Calculations on the (100) surface of BaTe3 in P-421m (15.8 Å film) with r2SCAN+rVV10 yield an electron affinity (EA) of 4.09 eV. With r2SCAN+rVV10, we obtain for copper replacing iridium in rhombohedral IrCo₃Si₄ in No. 146 (1-in-4 replacement) an energy of substitution of 1.56 eV. Calculations on the cubic Ag₂O(111) surface in No. 224 (film thickness 8.1 Å) with BLYP (remark: doubtful: it includes the strain energy of another functional's geometry) yield a γ_surf of 0.35 J/m². Calculations on a neutral magnesium monovacancy (site 1 of 2) in orthorhombic Mg₃ZnO₄ in No. 65 (32-atom host supercell) with B3LYP yield a computed E_gap (HOMO-LUMO) of 0.000 eV, a net spin magnetisation per cell of 2 Bohr magnetons and a maximum site-projected spin moment of 0.255 Bohr magnetons. With vdW-DF-cx, we obtain for the tetragonal ZrGa₃(100) surface in No. 139 (film thickness 7.7 Å) (remark: doubtful: it includes the strain energy of another functional's geometry) a γ_surf of 1.80 J/m². With GGA-PBE, we obtain for monoclinic VW₃Ge₂Si₆ in No. 12 an electronic density of states near the Fermi level (within about 0.4 eV) of 0.256 states/eV per atom. Calculations on the trigonal Pb₂SSe(11-20) surface in No. 156 (film thickness 10.1 Å) with PET-OMat-S (machine-learned potential) yield a γ_surf of 0.12 J/m². With r²SCAN, we obtain for a neutral oxygen monovacancy (1-fold site) in tetragonal PbTiO₃ (30-atom supercell, elemental reference states) (remark: doubtful: it includes the strain energy of another functional's geometry) a defect formation energy of 5.60 eV. Calculations on monoclinic HfPtS₂Se₂ in No. 6 with r2SCAN+D3(BJ) yield an a-axis lattice constant of 5.955 Å, a cell parameter along the b axis of 3.653 Å, a lattice parameter c of 6.012 Å, a mass per unit volume of 7.563 g/cm³, a mean NN distance of 2.473 Å and an angle β between the conventional lattice vectors a and c of 90.45 °. Calculations on orthorhombic Nb₂RhGa in No. 47 with WC yield an electronic density of states near the Fermi level (within about 0.2 eV) of 0.604 states/eV per atom. With GGA-PBEsol, we obtain for the trigonal TaMoN₂(10-10) surface in No. 164 (film thickness 9.9 Å) a vacuum work function of 4.32 eV. Calculations on the (11-20) surface of Ga2AlP3 in P3m1 (7.7 Å film) with HSE06@PBE yield a computed VBM–CBM gap of 1.96 eV. Calculations on germanium replacing ruthenium in rhombohedral LaSc₂RuO₆ in No. 146 (1-in-4 replacement) with r²SCAN yield a net spin magnetisation per cell of 2 Bohr magnetons and a maximum site-projected spin moment of 0.422 Bohr magnetons. Calculations on an atomically thin sheet of hexagonal InS in No. 187 (2-layer stack) with PBE+D3(BJ) yield a mean NN distance of 2.530 Å, a vertical distance between the top and bottom atoms of 13.23 Å and a mean interlayer distance of 8.055 Å. Calculations on tetragonal Ba₂Pd₄P₂SbAs in No. 107 with GGA-PBE (remark: doubtful) yield an electronic density of states near the Fermi level (within about 0.4 eV) of 0.389 states/eV per atom. With SevenNet-l3i5 (machine-learned potential), we obtain for Ge4S5Se3 in Cm a volume of 21.6 Å³ per atom. With r²SCAN, we obtain for the (10-10) surface of Al5InN6 in P31m (4.8 Å film) a computed smallest valence-to-conduction band gap at the same k-point of 2.102 eV. Calculations on bismuth replacing tellurium (next to 2 Mn and 2 Zn) in monoclinic MnZn₂Te₃ in No. 8 (1-in-18 replacement) with GGA-PBE yield a computed largest E_g near the Fermi energy of 0.718 eV and a computed E_gap (HOMO-LUMO) of 0.000 eV. With PET-OMAD-S (machine-learned potential), we obtain for trigonal AlGa₅As₆ in No. 157 a max. Γ phonon freq. (computed cell) of 338.1 cm^-1 and an energy relative to the composition-weighted average of GaAs and AlAs in their P63mc forms of 2.223 meV/atom. Calculations on CeAgCuGe2 in I-4m2 with GGA-PBE yield a magnetic moment per atom of 0.16 μ_B/atom. Calculations on monoclinic In₂AlGaO₆ in No. 6 with GGA-PBE yield a compression modulus of 175 GPa. With rev-vdW-DF2, we obtain for tantalum replacing molybdenum in 2H-MoTe₂ in No. 194 (+1% biaxial strain in the (0001) plane, 1/8 doping) an a-axis lattice constant of 3.570 Å, a lattice parameter c of 13.80 Å, an average distance from the dopant site to its 6 nearest neighbors of 2.770 Å and a lattice volume change on a per-atom basis of -1.298 %. With GGA-PBEsol, we obtain for rock salt YSb an electronic density of states near the Fermi level (within about 0.4 eV) of 0.170 states/eV per atom. Calculations on the trigonal TaMo₃N₄(10-10) surface in No. 164 (film thickness 7.4 Å) with GGA-PBEsol yield a γ_surf of 2.38 J/m². Experimentally, TiPdGe (P-62m) has a volume of 15.52 Å³/atom (293 K, diffraction). Calculations on hexagonal TiPdGe in No. 189 with r²SCAN yield a volume of 15.5 Å³ per atom. Calculations on cubic K₈SeS₃ in No. 221 with PBEsol+D3 yield a computed VBM–CBM gap of 2.15 eV. With rVV10, we obtain for an atomically thin sheet of tetragonal PbZnO₂ in No. 99 (3-layer stack) (remark: doubtful) an IP of 4.57 eV. With GGA-PBEsol, we obtain for the trigonal Si₃Ge₂Sn(11-20) surface in No. 156 (8.0-Å-thick slab passivated with hydrogen) an IP of 4.56 eV. Calculations on a neutral arsenic monovacancy (site 5 of 5) in triclinic Ga₆As₅Sb in No. 1 (24-atom host supercell) with r²SCAN yield an average nearest-neighbor outward relaxation at the defect site of -0.105 Å and a greatest distance moved by any host atom of 0.562 Å. With GGA-PBE, we obtain for trigonal CdHgZnSe₃ in No. 156 (remark: doubtful: so small a gap may close between the k-points) a computed VBM–CBM gap of 0.04 eV. Calculations on the rhombohedral NbSi₃C₄(11-20) surface in No. 160 (film thickness 7.8 Å) with r2SCAN+rVV10 (remark: doubtful: it includes the strain energy of another functional's geometry) yield a γ_surf of 2.54 J/m². Calculations on lead replacing indium in rhombohedral Cu₂InAlO₄ in No. 166 (1-in-4 replacement) with HSEsol yield a computed largest E_g near the Fermi energy of 1.069 eV and a computed E_gap (HOMO-LUMO) of 0.000 eV.